Calculated properties

[HSE06+D3(BJ)] Ti2HfS4Se2 (P-3m1): formation energy = -1.57 eV/atom
[HSEsol] rutile HfO2 (P42/mnm), +2% biaxial strain in the (001) plane, other dimensions held: calculated smallest direct gap = 5.338 eV; vs experiment: unstrained HfO2 (monoclinic, P21/c): smallest direct gap 5.61 eV (powder, 300 K, diffuse reflectance)
[HSE] Cd2KCsCl4Br2 (I4/mmm): volume = 30.7 Å³/atom
[SCAN0] YBiO3 (R-3): calculated smallest direct gap = 4.807 eV; vs experiment: YBiO3 (defective fluorite-type cubic, Fm-3m): smallest direct gap 3.6 eV (film, spectroscopic ellipsometry and optical transmission)
[r²SCAN] calcium nitride bromide (Ca2NBr) (R3m): lattice constant a = 3.687 Å, lattice constant c = 20.98 Å, density = 3.511 g/cm³, mean distance to the nearest neighbour = 2.612 Å
[MACE-MPA-0+D3(BJ) (machine-learned potential)] bismuthinite (bismuth(III) sulfide), under biaxial strain of +0.75% in the (100) plane: lowest optical phonon at the zone centre (negative if imaginary) = 14.61 cm⁻¹
[HSE06+BSE] TlSnF3 (R-3): refractive index at 589 nm with excitons = 2.165
[HSE] Si2GeSn (Cm), uniaxial [010] strain of -1.5%: calculated smallest direct gap = 0.745 eV, energy relative to the unstrained cell = 2.197 meV/atom, uniaxial stress, positive in tension = -1.901 GPa